Simulation summary

With r2SCANh, we obtain for BeTe (F-43m) a unit cell dimension a of 5.648 Å. Experiment gives BeTe (F-43m) a = 5.59 Å (zincblende). Calculations on rock-salt strontium monoxide with revPBE+D3 yield a unit cell dimension a of 5.155 Å. When it is measured, a = 5.16 Å (rocksalt, 298 K). Calculations on sillenite-type bismuth silicon oxide with PBE+D3 yield a unit cell dimension a of 10.127 Å. In experiments on it, a = 10.104 Å (sillenite, single crystal). Calculations on LiBaB9O15 (R-3c) with revPBE+D3 yield a unit cell dimension a of 11.103 Å and a unit cell dimension c of 17.117 Å. Measurements on it find a = 10.982, c = 17.067 Å (diffraction).